Calculated properties

AgHg2InS4 in Cm by DFT (r2SCAN) => unit cell dimension a 15.21 Å, lattice constant b 4.148 Å, c-axis lattice parameter 7.210 Å, crystallographic density D_x 6.155 g/cm^3, mean NN distance 2.494 Å, β angle of the conventional unit cell 116.9 °
ilmenite-type CoVO3 in #148 by DFT (r2SCAN) => unit cell dimension a 4.971 Å, c-axis lattice parameter 13.73 Å, crystallographic density D_x 5.353 g/cm^3, mean NN distance 1.897 Å
Sn2GeSSe5 in P3m1 by r2SCAN+rVV10 => unit cell dimension a 3.726 Å, c-axis lattice parameter 18.43 Å, crystallographic density D_x 5.524 g/cm^3, mean NN distance 2.639 Å
Zr2N2O in I4/mmm, +0.8% biaxial strain in the (001) plane by DFT (r2SCAN) => unit cell dimension a 4.046 Å, c-axis lattice parameter 10.98 Å, crystallographic density D_x 4.184 g/cm^3, mean NN distance 2.045 Å, shortest Zr–neighbor distance in the first coordination shell 1.962 Å, maximum distance from Zr to its first-shell neighbors 2.169 Å
Cs2PbBr4 in #12 by DFT (r2SCAN) => unit cell dimension a 14.01 Å, lattice constant b 4.632 Å, c-axis lattice parameter 9.603 Å, crystallographic density D_x 4.653 g/cm^3, mean NN distance 3.222 Å, β angle of the conventional unit cell 114.7 °
hcp iridium in #194, ε_biax = +2.4% in the (11-20) plane by DFT (r2SCAN) => unit cell dimension a 2.769 Å, c-axis lattice parameter 4.526 Å, crystallographic density D_x 21.68 g/cm^3, mean NN distance 2.688 Å, shortest Ir–neighbor distance in the first coordination shell 2.688 Å, maximum distance from Ir to its first-shell neighbors 2.775 Å; vs observed: unstrained Ir (Fm-3m): density = 22.4 g/cm³ (from specific gravity)
Ag2HgGeS2Te2 in C2, -1.5% uniaxial strain along [010] by DFT (r2SCAN) => unit cell dimension a 13.48 Å, lattice constant b 5.884 Å, c-axis lattice parameter 6.000 Å, crystallographic density D_x 6.207 g/cm^3, mean NN distance 2.461 Å, shortest Te–neighbor distance in the first coordination shell 2.616 Å
CuAu-ordered copper aluminium disulphide by DFT (r2SCAN) => unit cell dimension a 3.707 Å, c-axis lattice parameter 5.322 Å, crystallographic density D_x 3.512 g/cm^3, mean NN distance 2.276 Å, shortest Cu–neighbor distance in the first coordination shell 2.292 Å, maximum distance from Cu to its first-shell neighbors 2.292 Å; vs observed: CuAlS2 (chalcopyrite, I-42d): density = 3.47 g/cm³
LaMoN3 in #26, uniaxial [010] strain of +1.6% by DFT (r2SCAN) => unit cell dimension a 3.833 Å, lattice constant b 5.847 Å, c-axis lattice parameter 6.071 Å, crystallographic density D_x 6.759 g/cm^3, mean NN distance 1.971 Å, shortest Mo–neighbor distance in the first coordination shell 1.784 Å
delafossite copper aluminum dioxide in #166, uniaxial [0001] strain of +2% by DFT (r2SCAN) => unit cell dimension a 2.832 Å, c-axis lattice parameter 17.31 Å, crystallographic density D_x 5.077 g/cm^3, mean NN distance 1.903 Å, shortest Cu–neighbor distance in the first coordination shell 1.901 Å, maximum distance from Cu to its first-shell neighbors 1.901 Å; vs observed: unstrained CuAlO2 (delafossite, R-3m): a = 2.858, c = 16.958 Å; unstrained CuAlO2 (rhombohedral, R-3m): density = 5.104 g/cm³ (X-ray)
CdSnSeTe in P3m1 by r2SCAN+D3(BJ) => unit cell dimension a 4.286 Å, c-axis lattice parameter 16.36 Å, crystallographic density D_x 5.586 g/cm^3, mean NN distance 2.772 Å
SrMnGe in #129, uniaxial [001] strain of +1% by DFT (PBEsol) => unit cell dimension a 3.965 Å, c-axis lattice parameter 9.127 Å, crystallographic density D_x 4.981 g/cm^3, mean NN distance 2.663 Å, shortest Ge–neighbor distance in the first coordination shell 2.419 Å, maximum distance from Ge to its first-shell neighbors 2.419 Å; vs observed: unstrained SrMnGe (P4/nmm): a = 4.398, c = 7.518 Å (diffraction)
AlGaTeSe2 in #8 by r2SCAN+D3(BJ) => unit cell dimension a 6.656 Å, lattice constant b 3.844 Å, c-axis lattice parameter 9.974 Å, crystallographic density D_x 5.103 g/cm^3, mean NN distance 2.507 Å, mean Te NN distance 2.548 Å
Br2ICl in C2/m, +1.5% biaxial strain in the (001) plane by HSE06+D3 => unit cell dimension a 17.36 Å, lattice constant b 7.264 Å, c-axis lattice parameter 5.010 Å, crystallographic density D_x 3.555 g/cm^3, mean NN distance 2.505 Å, shortest Br–neighbor distance in the first coordination shell 2.377 Å
KBeSb in #194 by DFT (r2SCAN) => unit cell dimension a 4.222 Å, c-axis lattice parameter 10.81 Å, crystallographic density D_x 3.382 g/cm^3, mean NN distance 2.838 Å
ScRu2Si2 in #139 by DFT (r2SCAN) => unit cell dimension a 4.116 Å, c-axis lattice parameter 9.248 Å, crystallographic density D_x 6.428 g/cm^3, mean NN distance 2.491 Å, avg. distance from Ru to its 4 NNs 2.340 Å